Computed values

InAgO (space group Cmme) was studied in PBE, where its ΔEf equals -0.30 eV/atom.
Within LDA, nickel(II) hexafluoroantimonate (space group No. 2) (remark: doubtful: it includes the strain energy of another functional's geometry) is found to have a ΔEf of -2.32 eV/atom.
Eu3InO (space group No. 221) was studied in PBE, where its ΔEf equals -1.39 eV/atom.
Within revTPSS, CoNi (space group No. 166) (remark: doubtful: it includes the strain energy of another functional's geometry) is found to have a ΔEf of 0.01 eV/atom.
SnGeSeTe (space group No. 38) was studied in SevenNet-l3i5 (machine-learned potential), where its ΔEf equals -0.25 eV/atom.
HfZr2GeS8 (space group No. 25) was studied in PBEsol, where its ΔEf equals -0.98 eV/atom.
Within LDA, Sc2InAlN4 (space group No. 10) (remark: doubtful: it includes the strain energy of another functional's geometry) is found to have a ΔEf of -1.46 eV/atom.
Within PBEsol, Zn2SSe (space group No. 166) is found to have a ΔEf of -0.47 eV/atom.
Within PBEsol, Hf3ZrCN3 (space group No. 6) is found to have a ΔEf of -1.67 eV/atom.
Within WC, SnCdZn4O6 (space group R3) is found to have a ΔEf of -1.45 eV/atom.
TiNbN2 (space group No. 187) was studied in optB88-vdW, where its ΔEf equals -1.44 eV/atom.
Within PET-OMat-S+D3(BJ) (machine-learned potential), YSc5GaN7 (space group No. 8) is found to have a ΔEf of -1.78 eV/atom.
As measured, Hg2NBr (phase not stated) has a formation enthalpy of 0.163 eV/atom. Within PBE+D4, bromide of Millon's base (space group No. 160) is found to have a ΔEf of 0.38 eV/atom.
Within PBEsol, LaCu2AlO4 (space group C2/m) is found to have a ΔEf of -2.07 eV/atom.
Within LDA, RuWO5 (space group Amm2) (remark: doubtful: it includes the strain energy of another functional's geometry) is found to have a ΔEf of -1.91 eV/atom.
Ge13Sn3 (space group No. 8) was studied in PBEsol, where its ΔEf equals 0.05 eV/atom.
Within LDA, CsRbClI (space group No. 99) (remark: doubtful: it includes the strain energy of another functional's geometry) is found to have a ΔEf of -1.91 eV/atom.
Within SevenNet-l3i5 (machine-learned potential), Ge5S7Se3 (space group No. 156) (remark: doubtful: it includes the strain energy of another functional's geometry) is found to have a ΔEf of -0.16 eV/atom.
Pd2Ni2GeSi3 (space group Pm) was studied in PET-OMat-S (machine-learned potential), where its ΔEf equals -0.45 eV/atom.
Within MACE-MPA-0 (machine-learned potential), BaZnAsI (space group No. 25) is found to have a ΔEf of -0.84 eV/atom.
Within PBE, Hg4Zn4S5Se3 (space group Cm) (remark: doubtful: it includes the strain energy of another functional's geometry) is found to have a ΔEf of -0.45 eV/atom.
Within SevenNet-l3i5 (machine-learned potential), BaZnF2Cl2 (space group R-3m) is found to have a ΔEf of -2.11 eV/atom.
Sb2STe2 (space group No. 8) was studied in rev-vdW-DF2, where its ΔEf equals -0.14 eV/atom.
In experiments on AgCl (Fm-3m), the formation enthalpy is -127.07 kJ/mol (chlorargyrite, 298.15 K). rock-salt AgCl (space group Fm-3m) (started as P21/m) was studied in PBE, where its ΔEf equals -0.50 eV/atom.
In experiments on PtSi (Pnma), the formation enthalpy is -120 kJ/mol, or -0.62 eV/atom (298.15 K). orthorhombic PtSi (space group Pnma) was studied in MS2 (remark: doubtful: it includes the strain energy of another functional's geometry), where its ΔEf equals -0.52 eV/atom.
Within PET-OMat-S (machine-learned potential), Ni2Bi3 (space group No. 164) is found to have a ΔEf of 0.15 eV/atom.
Li2ClI (space group Amm2) was studied in rev-vdW-DF2, where its ΔEf equals -1.63 eV/atom.
CoNiSi4 (space group R-3m) was studied in optB86b-vdW (remark: doubtful: it includes the strain energy of another functional's geometry), where its ΔEf equals -0.43 eV/atom.
InGa3Al2P6 (space group No. 6) was studied in SevenNet-l3i5 (machine-learned potential), where its ΔEf equals -0.46 eV/atom.
Cd2SnSe3 (space group No. 164) was studied in PBEsol, where its ΔEf equals -0.53 eV/atom.
Within PBE, CoIn2 (space group No. 139) is found to have a ΔEf of 0.20 eV/atom.
Ti2CS2 (space group I4/mmm) was studied in rVV10, where its ΔEf equals -0.83 eV/atom.